First-principles data

Within MACE-MPA-0 (machine-learned potential), tetragonal Ag2 Mg1 Pb1 Se4 (I$\bar{4}$2m) is found to have a volume of 29 Å³/atom. Within BEEF-vdW, rhombohedral Al1 Cu1 Mo3 Nb3 (R3) is found to have a volume of 16 Å³/atom. Ti8PbGe3 (Imm2) was studied in r²SCAN+SOC, where its volume equals 16 Å³/atom. In experiments on unstrained CdIn2O4 (Fd-3m), the volume is 13.75 Å³/atom (diffraction). spinel CdIn$_2$O$_4$ ((111) biaxial strain, ε = +2.4%) was studied in r²SCAN, where its volume equals 14 Å³/atom.